Calculated properties

[r²SCAN] TiPtAl (P63/mmc), nonmagnetic calculation: shear modulus = 53 GPa, modulus of elasticity = 145 GPa
[QSGW] ZrPtSn (F-43m): theoretical E_gap = 1.19 eV
[r²SCAN] Gd2Mn2C3 (C2/m): density ρ = 8.02 g cm⁻³, energy relative to the most stable decomposition products = 31 meV atom⁻¹, cohesive energy (E_coh) = 5.62 eV per atom, density of states at the Fermi energy = 0.23 per eV per atom
[r²SCAN+rVV10 with independent particles and HSE06's gap, where absorption reaches 1 per μm] NaLuS2 (R-3m), gap: HSE06, wavelength: 450, thickness: 500 (remark: by direct transitions alone, 1.08 eV above the indirect gap): optical absorption edge taken at α = 1 μm⁻¹ = 4.31 eV
[GGA-PBE] LiCaNi3Ga (P63mc): density ρ = 5.46 g cm⁻³, energy relative to the most stable decomposition products = 12 meV atom⁻¹, cohesive energy (E_coh) = 3.68 eV per atom, density of states at the Fermi energy = 0.57 per eV per atom
[GGA-PBE] Li4CuAlS4 (I-42m): density ρ = 2.44 g cm⁻³, energy relative to the most stable decomposition products = 93 meV atom⁻¹, cohesive energy (E_coh) = 3.62 eV per atom
[HSE] Rb2HgF4 (R3m): theoretical minimum vertical gap between the valence and conduction bands = 4.99 eV, density ρ = 4.83 g cm⁻³, energy relative to the most stable decomposition products = 14 meV atom⁻¹
[HSE] NaLiGaSb (F-43m): theoretical minimum vertical gap between the valence and conduction bands = 0.69 eV, density ρ = 4.17 g cm⁻³
[r²SCAN+rVV10] HgPdSe2 (C2/m) (remark: without LO-TO splitting): maximum zone-center phonon frequency (no LO-TO splitting) = 231 cm-1
[r²SCAN] CoTi4S8 (C2/m): largest atomic magnetic moment = 1.82 μ_B, net magnetization = 0.08 T, abs((N_↑ − N_↓)/(N_↑ + N_↓)) at EF = 28 %, energy of the lowest non-ferromagnetic order relative to the ferromagnetic state = 7 meV per magnetic atom
[HSE06 with spin-orbit coupling] zinc blende ZnS (F-43m): offset of the smallest direct gap above the band gap from the HSE06 hybrid functional with spin-orbit interaction = 0.00 eV
[PBE linear response] Fe3Pt (R-3m), transition: Curie: Weiss constant θ from linear-response Jij = 1635 K, spin-wave bandwidth (linear response) = 607 meV
[r²SCAN] LaNiGa (P21/c): theoretical E_gap = 0.00 eV
[r²SCAN] PbMgO3 (R3c): E_f = -1.79 eV per atom
[r²SCAN+U] MnTa3O5 (P-1): density ρ = 10.11 g cm⁻³, energy relative to the most stable decomposition products = 74 meV atom⁻¹
[r²SCAN+U] SrCo3O6 (C2): largest atomic magnetic moment = 1.04 μ_B, net magnetization = 0.00 T, energy of the lowest non-ferromagnetic order relative to the ferromagnetic state = -4 meV per magnetic atom
[GGA-PBE] edgarite (FeNb3S6) (P6322): total magnetic moment per atom = 0.00 Bohr magnetons per atom
[r²SCAN] Co2BeSi2 (P-4c2): density ρ = 5.60 g cm⁻³, energy relative to the most stable decomposition products = 196 meV atom⁻¹, cohesive energy (E_coh) = 4.75 eV per atom, density of states at the Fermi energy = 0.08 per eV per atom
[r²SCAN+rVV10] La2Pd2Pb (P4/mbm): density ρ = 9.32 g cm⁻³, energy relative to the most stable decomposition products = -46 meV atom⁻¹, cohesive energy (E_coh) = 4.99 eV per atom, density of states at the Fermi energy = 0.52 per eV per atom
[GGA-PBE] glaserite-type K3YV2O8: cell volume per atom = 17.0 Å3/atom; vs measured: volume = 16.37 Å³/atom (293 K, diffraction)
[r²SCAN] K2TlFe3O6 (C2/m): largest atomic magnetic moment = 3.92 μ_B, net magnetization = 0.00 T, energy of the lowest non-ferromagnetic order relative to the ferromagnetic state = -38 meV per magnetic atom
[r²SCAN] LaPt (Cmcm), nonmagnetic calculation: cell volume per atom = 25.3 Å3/atom
[r²SCAN] Zr5Pb3 (P63/mcm): theoretical E_gap = 0.00 eV; vs measured: band gap = 0 eV (D8_8, a metal, no gap)
[r²SCAN+rVV10] ordered PdSe0.5S1.5 (Cc): E_f = -0.31 eV per atom